{"formula": "Pb5Si3", "sg": "P-43m, no. 215", "xc": "SCAN", "density of states within about 0.2 eV of the Fermi level [states/eV per atom]": 0.132}
{"formula": "Nb2Pt3", "sg": "I4/mmm", "xc": "AM05", "density of states within about 0.2 eV of the Fermi level [states/eV per atom]": 0.979}
{"formula": "Y2Pt6B", "sg": "Fm-3m, no. 225", "case": "lattice parameters set to Y2Ni6B values", "xc": "vdW-DF2", "density of states within about 0.2 eV of the Fermi level [states/eV per atom]": 0.629}
{"formula": "NiCuAl", "sg": "Imma, no. 74", "xc": "HSE06", "density of states within about 0.2 eV of the Fermi level [states/eV per atom]": 0.345}
{"formula": "CaMg6Y", "sg": "P-6m2, no. 187", "xc": "WC", "density of states within about 0.2 eV of the Fermi level [states/eV per atom]": 0.783}
{"formula": "Nb6AlSn", "sg": "Pm-3, no. 200", "xc": "HSE06", "density of states within about 0.2 eV of the Fermi level [states/eV per atom]": 1.030}
{"formula": "Hf2ZrSeTe5", "sg": "P3m1, no. 156", "xc": "LDA", "density of states within about 0.2 eV of the Fermi level [states/eV per atom]": 0.304}
{"formula": "Ti3W5", "sg": "Im-3m, no. 229", "xc": "HSE06", "density of states within about 0.2 eV of the Fermi level [states/eV per atom]": 0.895}
{"formula": "TaRh2Al", "sg": "Fm-3m, no. 225", "xc": "r²SCAN", "density of states within about 0.2 eV of the Fermi level [states/eV per atom]": 1.002, "mean Fermi velocity [10⁵ m/s]": 2.617}
{"formula": "Lu3AlC", "sg": "Pm-3m, no. 221", "case": "lattice parameters set to Sc3AlC values", "xc": "r²SCAN", "density of states within about 0.2 eV of the Fermi level [states/eV per atom]": 0.158}
{"formula": "Pt3Zn5", "sg": "Cmmm, no. 65", "xc": "r²SCAN", "density of states within about 0.2 eV of the Fermi level [states/eV per atom]": 0.243}
{"formula": "Sc3Ir2Ga", "sg": "P4/mmm, no. 123", "xc": "HISS", "remark": "doubtful", "density of states within about 0.2 eV of the Fermi level [states/eV per atom]": 0.151}
{"formula": "CaPd3B", "sg": "P4mm, no. 99", "xc": "HSEsol", "density of states within about 0.2 eV of the Fermi level [states/eV per atom]": 0.345}
{"formula": "BaCdIn3", "sg": "I-4m2", "case": "-2% uniaxial strain along [100]", "xc": "PBEsol", "density of states within about 0.2 eV of the Fermi level [states/eV per atom]": 0.303, "energy relative to the unstrained cell [meV/atom]": 1.810, "uniaxial stress, positive in tension [GPa]": -1.160}
{"formula": "L11 PtCu", "sg": "R-3m, no. 166", "xc": "AM05", "density of states within about 0.2 eV of the Fermi level [states/eV per atom]": 0.417, "mean Fermi velocity [10⁵ m/s]": 7.488, "Drude plasma energy (mean over directions) [eV]": 7.072, "Drude plasma energy (in the basal plane) [eV]": 7.923, "Drude plasma energy (along c) [eV]": 4.947, "resistivity times mean free path, ρλ (mean over directions) [10⁻¹⁶ Ω m²]": 8.199}
{"formula": "V2MoPd", "sg": "P4/mmm, no. 123", "xc": "MS2", "density of states within about 0.2 eV of the Fermi level [states/eV per atom]": 1.171, "mean Fermi velocity [10⁵ m/s]": 2.756}
{"formula": "BaMgAl3", "sg": "I-4m2, no. 119", "case": "+2% [100] uniaxial strain, lateral dimensions fixed", "xc": "HSE06", "density of states within about 0.2 eV of the Fermi level [states/eV per atom]": 0.295, "energy relative to the unstrained cell [meV/atom]": 2.685, "uniaxial stress, positive in tension [GPa]": 1.655}
{"formula": "YZrSn4", "sg": "F-43m, no. 216", "xc": "rSCAN", "density of states within about 0.2 eV of the Fermi level [states/eV per atom]": 1.027}
{"formula": "RhAs", "sg": "P6_3/mmc, no. 194", "case": "lattice parameters set to RhSb values", "xc": "r2SCAN+SOC", "density of states within about 0.2 eV of the Fermi level [states/eV per atom]": 0.695, "mean Fermi velocity [10⁵ m/s]": 5.480}
{"formula": "PdAu2Zn2", "sg": "R-3m, no. 166", "case": "under 4.5 GPa pressure", "xc": "vdW-DF-cx", "density of states within about 0.2 eV of the Fermi level [states/eV per atom]": 0.216}
{"formula": "Zr3In3Al2", "sg": "P-62m", "case": "on the lattice of Ti3In3Al2", "xc": "HSE06", "density of states within about 0.2 eV of the Fermi level [states/eV per atom]": 0.479}
{"formula": "ZrAgGa2", "sg": "P4/mmm", "case": "at 1.5 GPa", "xc": "r2SCAN+SOC", "density of states within about 0.2 eV of the Fermi level [states/eV per atom]": 0.328, "mean Fermi velocity [10⁵ m/s]": 6.809}
{"formula": "VRhZn", "sg": "P4/nmm, no. 129", "case": "(001) plane strained biaxially by -2%", "xc": "PBEsol", "remark": "doubtful: the average over energy may be far from the value at the Fermi level itself, and can even change the other way", "density of states within about 0.2 eV of the Fermi level [states/eV per atom]": 0.656}
{"formula": "ordered W0.5Mo0.5Pt", "sg": "Pmm2, no. 25", "xc": "HSE06", "density of states within about 0.2 eV of the Fermi level [states/eV per atom]": 0.410, "mean Fermi velocity [10⁵ m/s]": 5.438}
{"formula": "Ti2Sn", "sg": "Cmmm, no. 65", "xc": "WC", "density of states within about 0.2 eV of the Fermi level [states/eV per atom]": 1.107}
{"formula": "AgZn2Ga", "sg": "R3m, no. 160", "xc": "HSE06", "density of states within about 0.2 eV of the Fermi level [states/eV per atom]": 0.266, "mean Fermi velocity [10⁵ m/s]": 10.32}
{"formula": "hcp Rh", "sg": "P63/mmc", "case": "at 8 GPa", "xc": "LDA", "density of states within about 0.2 eV of the Fermi level [states/eV per atom]": 1.499, "Drude plasma energy (mean over directions) [eV]": 8.889, "Drude plasma energy (in the basal plane) [eV]": 8.323, "Drude plasma energy (along c) [eV]": 9.924, "resistivity times mean free path, ρλ (mean over directions) [10⁻¹⁶ Ω m²]": 3.545, "resistivity times mean free path, ρλ (in the basal plane) [10⁻¹⁶ Ω m²]": 4.369, "measured": "Rh (Fm-3m): product of resistivity and mean free path = 4.5 10⁻¹⁶ Ω m² (film, by Fuchs' model, Fuchs-Sondheimer fit of resistivity against thickness); Rh (Fm-3m) at ambient pressure: plasma energy = 5.19 eV (from infrared Drude fit, optical)"}
{"formula": "Nb8In", "sg": "Fmmm, no. 69", "xc": "r²SCAN", "density of states within about 0.2 eV of the Fermi level [states/eV per atom]": 0.948}
{"formula": "Ti3NbZn2", "sg": "P4/mmm, no. 123", "xc": "BEEF-vdW", "density of states within about 0.2 eV of the Fermi level [states/eV per atom]": 1.141}
{"formula": "Li2BaMg2Si2", "sg": "R-3m, no. 166", "xc": "SOGGA", "density of states within about 0.2 eV of the Fermi level [states/eV per atom]": 0.147}
{"formula": "Ba2TiNbO6", "sg": "Fm-3m, no. 225", "case": "under 2 GPa pressure", "xc": "LDA", "density of states within about 0.2 eV of the Fermi level [states/eV per atom]": 0.211}
{"formula": "YbRu2P2", "sg": "I4/mmm, no. 139", "xc": "HISS", "density of states within about 0.2 eV of the Fermi level [states/eV per atom]": 0.205}